Compound	Symmetry	Case	Method	Remark	Mean atomic volume [Å³/atom]	observed
Ti5Ni3Pd3Al	Imm2	-	r²SCAN	-	14.2	-
ZnFeMnMo	F-43m	-	PET-OMat-S (machine-learned potential)	-	12.5	-
Si2CAs4	Aea2	-	GGA-PBEsol	-	23.0	-
W2SrO6	C2/m	-	PET-MAD-S 1.6 (machine-learned potential)	-	14.0	-
FeSe	P63/mmc	-	MACE-MPA-0 (machine-learned potential)	-	16.0	volume = 17.06 Å³/atom (diffraction)
Mg7NiO8	P4/mmm	-	SevenNet-l3i5 (machine-learned potential)	-	9.6	-
InAg2SbSe4	Fmm2	-	GGA-PBEsol	-	26.8	-
calcium ferrite-type Al2CaO4	-	at a pressure of 16 GPa	GGA-PBEsol	-	8.8	Al2CaO4 (P21/c) at ambient pressure: volume = 12.76 Å³/atom (diffraction)
FePtCo14	Amm2	-	r²SCAN	-	11.2	-
SO2	Aea2	+0.8% axial strain in the [100] direction	PET-OMat-S+D3(BJ) (machine-learned potential)	-	17.9	unstrained SO2 (Aea2): volume = 18.45 Å³/atom (143 K, diffraction)
AsSbSeTe2	C2	at 4 GPa	DFT-LDA	-	25.2	-
V7Cr6	R-3m	+4.5% biaxial strain in the (0001) plane	GGA-PBEsol	-	13.0	-
RuTl2Cl2Br4	C2/m	-	MACE-MPA-0 (machine-learned potential)	-	32.1	-
Ta4Sn4TeSe3	I4mm	-	r2SCAN+D3(BJ)	-	23.1	-
HfBaP2	R-3m	-	GGA-PBEsol	-	23.5	-
Sn6GeSi5	P3m1	-	GGA-PBEsol	-	27.0	-
HgCd3S4	Amm2	-	Stillinger-Weber (force field)	-	24.9	-
C14H8N2	P21	at a pressure of 1.5 GPa	r2SCAN+D3(BJ)	doubtful: this method may have relaxed the cell to another structure than the given one	9.2	C14H8N2 (P21) at ambient pressure: volume = 10.79 Å³/atom (173 K, diffraction)
Pd4MoTi	C2/m	-	MACE-MPA-0 (machine-learned potential)	-	15.3	-
Ga4AgCu3Pt8	Immm	at a pressure of 10 GPa	r²SCAN	-	13.7	-
InScY2N4	I-4m2	-	PET-MAD-S 1.6 (machine-learned potential)	-	13.4	-
F	Fmmm	-	rev-vdW-DF2	-	14.3	-
La4Pb2O	I4/mmm	-1.2% uniaxial strain along [100]	PET-OMat-S (machine-learned potential)	-	30.4	-
Tb2O3	P-3m1	under biaxial strain of +1% in the (0001) plane	r²SCAN	-	14.1	unstrained Tb2O3 (C2/m): volume = 14.19 Å³/atom (diffraction)
HfAl2BaO6	R-3	-	MACE-MPA-0+D3(BJ) (machine-learned potential)	-	14.5	-
PS2	C2/m	-	DFT-LDA	doubtful: it relaxed to a cell whose proportions differ from the given one's by over 8%	19.9	-
H4Hg2N2BrCl	Pmm2	-1.2% biaxial strain in the (001) plane	HSE	-	16.3	-
CuAuPd6	P4/mmm	-2.4% axial strain in the [001] direction	EAM (force field)	-	14.7	-
Sc2CsRbS4	P-6m2	-	HSE	-	25.1	-
GaBNSb	P3m1	at a pressure of 4.5 GPa	rev-vdW-DF2	-	14.8	-
Ag2W2NbTa3	Pmm2	at a pressure of 3 GPa	SOGGA	-	16.6	-
C5FeTe5	C2/c	-	r2SCAN+rVV10	-	27.5	-